{"formula": "Ba₂BiFeS₅", "sg": "Pnma, No. 62", "xc": "PBE+D3", "longitudinal sound velocity [km s⁻¹]": 3.46, "transverse acoustic velocity [km s⁻¹]": 1.97, "T_Debye [K]": 217}
{"formula": "KCu3S2", "sg": "C2/m", "xc": "vdW-DF2", "remark": "it relaxed far from the starting structure", "atomic volume [Å³ per atom]": 20.9, "measured": "volume = 18.23 Å³/atom (diffraction)"}